DFT results

1. Cu<sub>3</sub>Ta<sub>7</sub>O<sub>19</sub> (P6<sub>3</sub>/m): the Bethe-Salpeter equation for an X-ray absorption spectrum (on r2SCAN's bands) (remark: at one of O's 5 sites) BSE-calculated cross-section σ at the first peak of the oxygen K-edge NEXAFS spectrum 1.60 Mb
2. LaY<sub>3</sub>BiTe<sub>3</sub> (Pm-3m): DFT (r2SCAN) ratio of the two largest principal plasma energies (smaller/larger) 1, solar absorptance α<sub>s</sub> (flat surface) 56 %, visible light transmittance of a film 10 nm thick 62 %, quasi-static Q<sub>LSPR</sub> (−ε<sub>1</sub>/ε<sub>2</sub>) at 633 nm 0.00, power reflection coefficient at 633 nm 20 %, reflectance difference between polarizations at 633 nm 0 points
3. ordered Mg<sub>0.25</sub>Cd<sub>0.75</sub>SiP<sub>2</sub> (Cc), gap: HSE06, wavelength: 589, thickness: 500: r2SCAN with independent particles and HSE06's gap, at 589 nm refractive index at 589 nm (for photon energies below the direct gap) 3.23, optical birefringence at λ = 589 nm (provided ħω is below the direct bandgap) 0.059
4. VSbO<sub>4</sub> (vanadium antimonate) (I4<sub>1</sub>/amd), (1 0 0) face: r2SCAN+rVV10 (remark: perhaps lowered by a distortion) E<sub>surf</sub> 0.25 J/m2
5. Zn<sub>4</sub>P<sub>6</sub>N<sub>12</sub>S (I-43m): DFT (r2SCAN) formation enthalpy -0.69 eV/atom
6. NbCuGa<sub>2</sub> (P4/mmm): DFT (r2SCAN) calculated density 8.38 g/cm3, E<sub>compound</sub> − E<sub>competing</sub> phases 14 meV per atom, cohesive energy of the solid 4.32 eV/atom, total DOS at the Fermi energy 0.20 per eV per atom
7. NaH (sodium hydride) (P6<sub>3</sub>/mmc): DFT (r2SCAN) shear modulus 18 GPa, modulus of elasticity in tension 43 GPa
8. alpha-SnSe (Pnma): hybrid DFT (HSE06) calculated band gap E<sub>g</sub> 1.04 eV [experimental value: band gap 0.99 eV (orthorhombic (GeS-type, Pnma), single crystal, 20 K, x-polarised optical absorption)]
9. ScTeI (Pmmn), carriers: electrons: full matrix elements in PBEsol, on HSE06's bands mobility of electrons from a full-matrix-element calculation 24 cm2/V·s
10. BPON<sub>2</sub> (Cc): DFT (r2SCAN) mean atomic volume 9.1 Å³ per atom
11. Ni<sub>4</sub>Be<sub>3</sub>Si<sub>2</sub> (R-3m): DFT (PBEsol) mean atomic volume 10.1 Å³ per atom
12. Si<sub>3</sub>As<sub>2</sub>Se<sub>8</sub> (Pccm): r2SCAN, for the best-conducting or the mean polarisation lowest plasmon energy for the most conductive or the average polarisation 2.37 eV
13. GaP<sub>3</sub>N<sub>6</sub> (P-1): DFT (r2SCAN) mean atomic volume 10.8 Å³ per atom
14. Ba<sub>3</sub>AsN (Pnma): r2SCAN+rVV10 calculated density 5.38 g/cm3, E<sub>compound</sub> − E<sub>competing</sub> phases 26 meV per atom, cohesive energy of the solid 3.95 eV/atom
15. InAsSe (Pnma): r2SCAN+rVV10 bulk modulus B<sub>0</sub> 23 GPa
16. Sr2VMoO6 (P4/mmm): DFT (r2SCAN) shear modulus 103 GPa, modulus of elasticity in tension 263 GPa
17. ordered Cd<sub>0.5</sub>Zn<sub>0.5</sub>Sb<sub>0.5</sub>As<sub>0.5</sub> (P2<sub>1</sub>/c): Boltzmann equation in r2SCAN (remark: without scattering by electrons) κ<sub>L</sub>,max/κ<sub>L</sub>,min at 300 K (r2SCAN, BTE) 1.43, worst-direction phonon thermal conductivity k<sub>ph</sub> at 300 K (Boltzmann transport, r2SCAN) 1.02 W/m-K, r2SCAN BTE lattice thermal conductivity at 300 K, averaged over x, y and z 1.29 W/m-K
18. InGa4N5 (I-4), temperature: 300: hybrid DFT (HSE06) κ<sub>L</sub> along the highest-κ<sub>L</sub> direction (BTE, HSE06, 300 K) 84.61 W/m-K, orientation-averaged phonon thermal conductivity at 300 K excluding phonon-isotope scattering (BTE with the HSE06 hybrid functional) 93.88 W/m-K, relative weight of the four-phonon channel in the scattering of phonons that carry heat, from HSE06-based Boltzmann transport at 300 K 3.7 %, Λ<sub>50</sub> at 300 K (phonon BTE, HSE06) 321.9 nm, phonon thermal conductivity along a at 300 K from the BTE with HSE06 force constants 84.61 W/m-K, HSE06-BTE κ<sub>l</sub> ∥ b at 300 K 84.61 W/m-K [experimental value: InGa4N5 (alloy, P63mc): thermal conductivity 4.7 W/(m K) (film, doped, 125 nm, along c, 295 K, time-domain thermoreflectance)]
19. HgIn2Se4 (Fd-3m), (100) surface: r2SCAN+rVV10 E<sub>surf</sub> 0.45 J/m2
20. Li<sub>4</sub>CdGa<sub>2</sub> (R-3m): DFT (r2SCAN) net magnetization 0.00 μB/atom
21. K<sub>4</sub>BeP<sub>2</sub> (R-3m): DFT (r2SCAN) formation enthalpy -0.52 eV/atom
22. Pd<sub>4</sub>SnAs (Pnma): DFT (r2SCAN) √⟨v_F²⟩ 5.44 10⁵ m/s, ħω_p,a 3.89 eV, plasma frequency for light polarized along b 3.45 eV, unscreened plasma frequency along c 3.56 eV
23. (11-22) AlGeP surface (P3m1): DFT (r2SCAN) E<sub>surf</sub> 1.08 J/m2
24. (11-20) MoAs<sub>2</sub>Te<sub>2</sub> surface (P3m1): DFT (r2SCAN) E<sub>surf</sub> 0.77 J/m2